DFT results

Compound  Space group  System  Method  Remark  Computed band gap [eV]  experiment
(11-20)-oriented MoTiN2 surface  P-6m2  slab thickness = 7.2 Å  PBE  -  0.00  -
ZrSeS  -  sheet  LDA  -  0.48  -
Al2InBP4  Pm  -  HSE06@PBE  -  1.32  -
GaSb  -  (11-20) film, about 8 Å thick  HSE06  -  1.45  -
BaCl2  Pnma  -  PBE  -  4.92  -
(001)-oriented MoTa2 surface  Fmmm  slab thickness = 13.6 Å  PBEsol  -  0.00  -
(100)-oriented orthorhombic WP surface  -  slab thickness = 11.4 Å  r2SCAN  -  0.00  bulk WP (Pnma): band gap 0 eV (a metal, no gap)
(10-11)-oriented rhombohedral Sb surface  R-3m  slab thickness = 14.4 Å  optB86b-vdW  -  0.00  bulk Sb (amorphous): band gap 0.1 eV
Co2Fe  P-3m1  -  rSCAN  -  0.00  -
Ta2VCN2  Amm2  (010) surface, 8.9 Å film  LDA  -  0.00  -
Rb2CdCl4  I4/mmm  (100) surface, 7.8 Å film  PBE  -  3.22  -
ZnHgSe2O8  Pm  -  PBEsol  -  1.38  -
WSSe  P-3m1  nanosheet, thickness of 3 layers  PBE+D3(BJ)  -  0.90  WSSe (P3m1): optical gap 1.84 eV (film, 1 layer, photoluminescence band centre)
Ga4AlSc3S12  R3  -  LDA  -  1.13  -
(11-20)-oriented LuLaO3 surface  P3m1  slab thickness = 3.8 Å  PBE0@PBE  -  5.18  bulk LuLaO3 (perovskite, Pnma): optical gap 5.6 eV
CsSrBr3  Pnma  (100) surface, 8.4 Å film  HSE06@PBE  -  5.35  -
M'-YTaO4  P2/c  (010) surface, 16.3 Å film  HSE06@PBE  -  6.04  YTaO4 (P2/c): optical gap 5.1 eV (at an unstated temperature, from absorption and luminescence, on a powder)
Y2O3  -  (100)-oriented slab, thickness: approx. 11 Å  HSE06@PBE  -  5.00  -
(11-20)-oriented Ca2SbCl surface  P3m1  slab thickness = 4.6 Å  PBEsol  -  1.43  -
(010)-oriented NiSi surface  Pmmn  slab thickness = 11.4 Å  PBEsol  -  0.00  bulk NiSi (Pnma): band gap 0 eV (a metal, no gap)
(100)-oriented YBiO2Te surface  I4mm  slab thickness = 7.8 Å  HSE06@PBE  -  1.95  -
SnWS3Se  -  nanosheet  WC  -  0.00  -
Pt2HfSSe5  Cm  -  vdW-DF-C09  -  0.15  -
Pt4GeSi  C2/m  (100) surface, 13.3 Å film  PBEsol  -  0.00  -
MoW2S3Se3  Cm  -  vdW-DF2  doubtful: the k-points may have missed a band edge, or a crossing of bands  0.87  -
BiSb3Se3Te3  Cm  -  PBE0@PBE  doubtful: the step to a band edge, which was taken from another method's bands, may not hold here  0.41  -
Ti4Ba2PbSrO12  I4/mmm  -  HSE03  -  2.86  -
GaAlIn4N6  Cm  -  PBE  -  0.36  -
Bi2Cs4AsCl3  Cm  -  HSE06@PBE  -  0.53  -
(11-20)-oriented IrRu surface  P-6m2  slab thickness = 6.8 Å  PW91  -  0.00  -
InB3Sb4  Pmm2  -  PBE  -  0.00  -
rock-salt KCl  Fm-3m  -  HSE06  -  6.66  band gap 8.5 eV